Simulation summary

Calculations on Ga_{In} in La₄InTe₃ (space group I4/mmm) (1 in every 4 substituted) with HSE06 yield a ΔE_sub of -0.20 eV.
With r²SCAN+SOC, we obtain for a neutral Al vacancy in Y4Au3Al (space group Pmm2) (32-atom cell, from the pure elements) (remark: doubtful: it includes the strain energy of another functional's geometry) an energy of formation of 1.39 eV.
With r2SCAN, we obtain for the (100) surface of FrK₂CrO₄ (space group I-42m) (9.6 Å thin film) an average nearest-neighbour interatomic distance of 2.084 Å, a slab thickness between the outermost nuclei of 8.155 Å and a minimum nearest-neighbour distance of 1.671 Å.
With PBEsol, we obtain for MoCo₈ (space group I4/mmm) a N(E) within ~0.2 eV of EF of 1.255 states/eV per atom, a spin polarization near the Fermi level of -52.68 %, a Hill-averaged shear modulus GH of 122.3 GPa, an aggregate Young's modulus Y (VRH) of 315.5 GPa, a C11 of 443.7 GPa and a C12 of 95.43 GPa.
With HISS, we obtain for Li₃SmBi₂ (space group P-3m1) a calculated band gap of 0.00 eV.
Calculations on the (10-11) surface of Ca₃Sn (space group P6₃/mmc) (8.2 Å thin film) with PBEsol yield a surface energy γ of 0.88 J/m2.
Calculations on the (010) surface of Pd₆ZnIn₅ (space group C2/m) (6.8 Å thin film) with r2SCAN (remark: doubtful: the k-mesh, or the interpolation on it, may be too coarse) yield a N(E) within ~0.2 eV of EF of 0.369 states/eV per atom.
With r²SCAN+SOC, we obtain for the (0001) surface of Y₂Pt₆P (space group R-3m) (5.7 Å thin film) (remark: doubtful: it includes the strain energy of another functional's geometry) a surface energy γ of 1.12 J/m2.
With PET-OMat-S (machine-learned potential), we obtain for Cs3Ca3SeI8 (space group P1) (middle pair) a binding energy Eb of the defect pair (negative for attraction) of -0.631 eV.
Calculations on Rb2TaCl6 (space group Fm-3m) with PET-MAD-S 1.6 (machine-learned potential) (remark: without LO-TO splitting) yield a highest Γ-point phonon frequency of 344 cm^-1.
Calculations on a (110) film of Nb4Mo (about 10 Å thick ({310} on the underlying cubic axes), with Ni for the outermost Nb) with PBEsol yield a work function φ of 4.28 eV.
Calculations on As_{N} (site 2 of 2) in LiCaGaN₂ (space group P2₁/c) (1 in every 16 substituted) with optB86b-vdW (remark: doubtful: it includes the strain energy of another functional's geometry) yield a ΔE_sub of 2.45 eV.
With HSE06, we obtain for ZrMnRh₂ (space group Fm-3m) a magnetic moment of 1.26 Bohr magnetons per atom.
Calculations on Au_{Pd} (site 2 of 3) in Ba₂Pd₄ZnAs₃ (space group P-4m2) (1 in every 16 substituted) with r2SCAN yield a ΔE_sub of 0.44 eV.
Calculations on Nb₄BSi (space group P4/mcc) with r2SCAN yield a N(E) within ~0.4 eV of EF of 0.457 states/eV per atom.
With SG4, we obtain for neutral V_{Pd} in BaIr₂PdGa₄ (space group R-3m) (32-atom supercell, referenced to the pure elements) (remark: doubtful: it includes the strain energy of another functional's geometry) an energy of formation of 1.20 eV.
With r2SCAN, we obtain for Zr₂PtGe₂ (space group C2/m) a N(E) within ~0.4 eV of EF of 0.433 states/eV per atom, a Hill-averaged shear modulus GH of 68.31 GPa, an aggregate Young's modulus Y (VRH) of 178.7 GPa, a Poisson's ratio (Voigt–Reuss–Hill average) of 0.308, a longitudinal sound velocity vl (polycrystalline) of 5.075 km/s and a S-wave velocity of the polycrystalline material of 2.672 km/s.
With HSEsol, we obtain for the (11-20) surface of BaCa2Br6 (space group P-31m) (3.7 Å film) a calculated band gap of 5.29 eV.
Calculations on neutral Zn_{Au} in Ca₂Au₃Zn₆ (space group P31m) (33-atom supercell, referenced to the pure elements) with r2SCAN yield an energy of formation of 0.89 eV.
Calculations on O substituting for As in IrAsTe (space group P213) (1 in 8) with rSCAN (remark: doubtful: it includes the strain energy of another functional's geometry) yield a ΔE_sub of 1.51 eV.
With r2SCAN, we obtain for a 2D slab of ZrMo₂Se₄Te₂ (space group Cm) (1L) (remark: doubtful: it includes the strain energy of another functional's geometry) a formation enthalpy of -0.72 eV per atom.
With HSE06, we obtain for neutral V_{Se} (site 1 of 2) in ordered CdS₀.₂₅Se₀.₇₅ (space group C2/m) (supercell of 32 atoms) a N(E) within ~0.4 eV of EF of 0.103 states/eV per atom.
With r2SCAN, we obtain for neutral Cuᵢ in Fr₂AgF₆ (space group Fm-3m) (supercell of 36 atoms) (remark: doubtful: the cells may be in different spin or electronic states, so their differences needn't come from the stated change) a total magnetic moment per cell of 3 Bohr magnetons.
With r2SCAN, we obtain for Nb_{Pd} in TiPdGe (space group P31m) (1 in every 9 substituted) (remark: doubtful: the average over energy may be far from the value at the Fermi level itself, and can even change the other way) a N(E) within ~0.4 eV of EF of 0.558 states/eV per atom.
With HSE06, we obtain for the (010) surface of SrYAgSTe₂ (space group Cmcm) (7.1 Å thin film) a calculated direct band gap of 1.783 eV.
Calculations on neutral Seᵢ in BaAl₄Se₇ (space group Pc) (24-atom supercell, referenced to the pure elements) with vdW-DF2 (remark: doubtful: it includes the strain energy of another functional's geometry) yield an energy of formation of 2.03 eV.
Calculations on barium nickel fluoride (BaNiF₄) (space group Cmc2₁) with PBEsol+U yield a maximum local spin moment of 1.872 Bohr magnetons. When it is measured, the ordered moment is 1.96 μB (for Ni, 4.2 K, powder neutron diffraction).
With LDA, we obtain for CsMgTlCl₆ (space group P312) (remark: doubtful: it includes the strain energy of another functional's geometry) a formation enthalpy of -1.64 eV per atom.
With HISS, we obtain for a 2D slab of Hf₂PtS₃Se₃ (space group Cm) (1L) a conduction-band effective mass of 0.37 m_e.
With r2SCAN, we obtain for neutral V_{Pd} (next to 2 As) in PtPd₈As₂ (space group P-1) (supercell of 33 atoms) a maximum atomic displacement in the host lattice of 0.252 Å.
Calculations on Mo_{Al} (6-fold site) in δ-Al₃Ni₂ (1 in every 18 substituted) with HSE06 (remark: doubtful) yield a ΔE_sub of 3.37 eV.
Calculations on lithium orthoniobate (Li₃NbO₄) (space group Pmn2₁) with PBEsol yield a conduction-band effective mass of 3.50 m_e.